DFT results

Calculations on LuOBr (P4/nmm, no. 129) with HSE06+D3 yield a calculated direct band gap of 5.42 eV, a crystal density of 7.97 g/cc and a formation energy with respect to competing phases of -70 meV/atom.
Calculations on Co6Mn3Ge2As (I4/mmm, no. 139) with r2SCAN meta-GGA yield a formation enthalpy of -0.25 eV/atom.
Calculations on NaCuO2 (Cmcm) with r2SCAN+rVV10 yield a B_0 of 61 GPa.
Calculations on La2MgSnO6 (R-3) with r2SCANh yield a calculated VBM–CBM gap of 5.99 eV.
As measured, CuDyS2 (Pnma) has a volume of 20.95 Å³/atom (diffraction). With rev-vdW-DF2, we obtain for CuDyS2 (R-3m, no. 166) a V/N of 18.8 Å³ per atom.
Calculations on HfMn2Au (Fm-3m) with r2SCAN meta-GGA yield a formation enthalpy of -0.10 eV/atom.
Calculations on PrRu3B2 (P6/mmm) with DFT (PBE) (remark: 4f moments left out) yield a net spin moment of 0.00 μB per atom.
Calculations on CrBaP (P4/nmm, no. 129) with r2SCAN+rVV10 yield a crystal density of 4.37 g/cc, a formation energy with respect to competing phases of 72 meV/atom, an energy of cohesion of 3.98 eV/atom and an electronic density of states at the Fermi level N(E_F) of 0.50 per eV per atom.
With r2SCAN meta-GGA, we obtain for Cs2AsF7 (R-3, no. 148) a V/N of 20.0 Å³ per atom.
Calculations on YZrO2N (Pnma) with diffusion Monte Carlo on cohesion (with LDA's fixed nodes, against r2SCAN) yield a DMC correction to the cohesive energy of 0.13 eV/atom.
With DFT (PBE), we obtain for Ta2HfMnO6 (P1, no. 1) a highest magnetic moment on any atom of 3.01 μB, a saturation magnetisation μ_0M_s of 0.30 T, an absolute DOS spin polarization at E_F of 32 % and an energy of the lowest non-ferromagnetic order relative to the ferromagnetic state of 7 meV per magnetic atom.
Calculations on FeAg2O3 (C2/m, no. 12) with PBE+U yield a formation enthalpy of -0.83 eV/atom.
With r2SCAN+rVV10, we obtain for Hf2IBr3 (Pmn21) a formation enthalpy of -1.17 eV/atom.
Calculations on B2 RhMn with r2SCAN meta-GGA yield a crystal density of 9.38 g/cc, an energy of cohesion of 4.75 eV/atom and an electronic density of states at the Fermi level N(E_F) of 0.81 per eV per atom.
Calculations on Mn2GeIrO6 (R3) with r2SCAN+U yield a crystal density of 7.25 g/cc, a formation energy with respect to competing phases of 75 meV/atom and an electronic density of states at the Fermi level N(E_F) of 0.28 per eV per atom.
With r2SCAN+rVV10, we obtain for Bi2SrRa2 (P-3m1, no. 164) a net spin moment of 0.00 μB per atom.
With r2SCAN meta-GGA, we obtain for FeGdB2 (Pnma, no. 62) a formation enthalpy of -0.37 eV/atom.
With r2SCAN+rVV10, we obtain for BeBiCl5 (P2_1/c, no. 14) a V/N of 24.2 Å³ per atom.
With r2SCAN meta-GGA, we obtain for Ti3Zr2Si4 (P2_1/c, no. 14) a crystal density of 4.99 g/cc, a formation energy with respect to competing phases of -76 meV/atom, an energy of cohesion of 5.86 eV/atom and an electronic density of states at the Fermi level N(E_F) of 0.56 per eV per atom.
Calculations on Pd5CsAs3 (Cmcm, no. 63) with r2SCAN meta-GGA yield a calculated VBM–CBM gap of 0.00 eV.
In experiments on NiCo2O4 (spinel, Fd-3m), the saturation moment per atom is 0.214 μB. With r2SCAN meta-GGA, we obtain for NiCo2O4 (Imma) a highest magnetic moment on any atom of 2.51 μB, a saturation magnetisation μ_0M_s of 0.35 T, an absolute DOS spin polarization at E_F of 100 % and an energy of the lowest non-ferromagnetic order relative to the ferromagnetic state of -104 meV per magnetic atom.
With r2SCAN+rVV10, we obtain for Au2HgS2 (C2/c, no. 15) a V/N of 25.4 Å³ per atom.
With HSEsol, we obtain for AlLiS2 (P-4m2, no. 115) a calculated direct band gap of 4.26 eV and a crystal density of 2.13 g/cc.
Measurements on MnO2 (P42/mnm) find an ordered moment of 2.34 μB (rutile, for Mn, neutron scattering). With r2SCAN+U+rVV10, we obtain for rutile MnO2 a highest magnetic moment on any atom of 2.51 μB, a saturation magnetisation μ_0M_s of 0.00 T and an energy of the lowest non-ferromagnetic order relative to the ferromagnetic state of -33 meV per magnetic atom.
With r2SCAN meta-GGA, we obtain for Sr2N (R-3m) a V/N of 29.8 Å³ per atom.
With HSE06 hybrid DFT, we obtain for TaCu2AgTe4 (P-42m, no. 111) a calculated VBM–CBM gap of 1.67 eV.
Calculations on NbIr2Sb (Fm-3m, no. 225) with r2SCAN+rVV10 yield a V/N of 16.9 Å³ per atom.
Calculations on TlLuOS (R-3m) with r2SCAN+rVV10 yield a calculated direct band gap of 2.75 eV.
Calculations on InCo2Zr2 (P4/mbm, no. 127) with r2SCAN meta-GGA yield a crystal density of 7.91 g/cc, an energy of cohesion of 4.99 eV/atom and an electronic density of states at the Fermi level N(E_F) of 0.74 per eV per atom.
With r2SCAN+rVV10, we obtain for NaTiCl4 (P21/c) (remark: the magnetic order is undecided) a highest magnetic moment on any atom of 0.81 μB, a saturation magnetisation μ_0M_s of 0.08 T and an energy of the lowest non-ferromagnetic order relative to the ferromagnetic state of 0.0 meV per magnetic atom.
Calculations on cubic FeCsO2 with r2SCAN+U fit to orders, Monte Carlo yield a T_N from exchange constants fitted to spin-configuration energies of 943 K.
With DFT (PBE), we obtain for ordered Zr0.5Ti0.5Cu (P3m1, no. 156) a highest magnetic moment on any atom of 0.65 μB, a saturation magnetisation μ_0M_s of 0.03 T, an absolute DOS spin polarization at E_F of 6 % and an energy of the lowest non-ferromagnetic order relative to the ferromagnetic state of 3 meV per magnetic atom.